Simulation summary

HgZnTe2 [#156] was studied in PET-OMAD-S (machine-learned potential) (remark: without LO-TO splitting), where its highest phonon wavenumber at q = 0 (without LO–TO splitting) equals 171 1/cm. Within PBE+D3(BJ), InGa3S4 [#156] (remark: without LO-TO splitting) is found to have a highest phonon wavenumber at q = 0 (without LO–TO splitting) of 346 1/cm. Within MACE-MPA-0 (machine-learned potential), Mn4O5 [Cmcm] (remark: not the ground state; without LO-TO splitting) is found to have a highest phonon wavenumber at q = 0 (without LO–TO splitting) of 449 1/cm. Within LDA, cinnabar-type HgTe (remark: doubtful: it relaxed to a cell whose proportions differ from the given one's by over 8%; without LO-TO splitting) is found to have a highest phonon wavenumber at q = 0 (without LO–TO splitting) of 149 1/cm. Experiment gives HgTe (zinc blende, F-43m) a highest zone-centre phonon of 116 cm⁻¹ (film, 1.5 K, resonant Raman scattering).